Calculations on monoclinic Cl₃H₂NZn₂ (#5) with DFT (r2SCAN) yield an energy of formation of -1.00 eV/atom.

With r2SCAN+rVV10, we obtain for Cs2Rh3Nb3Te12 (Pm) a net moment of 0.00 μB/atom.

Calculations on Mg2Si (P31m) with DFT (PBE) yield a theoretical band gap of 0.00 eV. As measured, Mg2Si (cubic, Fm-3m) has a band gap of 0.77 eV.

With DFT (PBE), we obtain for tetragonal FeHf₂O₁₂Ta₃ (#119) an energy of formation of -2.75 eV/atom.

With DFT (PBE), we obtain for orthorhombic O₂Pd (#58) a shear modulus of 82 GPa and a Young's modulus of 212 GPa.

With DFT (r2SCAN), we obtain for monoclinic Li₅S₂Se (#12) an energy of formation of -1.34 eV/atom.

Calculations on Ba2BiSbO6 (R-3) with r2SCAN+rVV10 yield a volume of 15.6 Å³/atom. When it is measured, the volume is 15.66 Å³/atom (diffraction).

Calculations on rhombohedral HfMn₃Rh₃Ru (#166) with DFT (r2SCAN) yield a volume of 14.7 Å³/atom.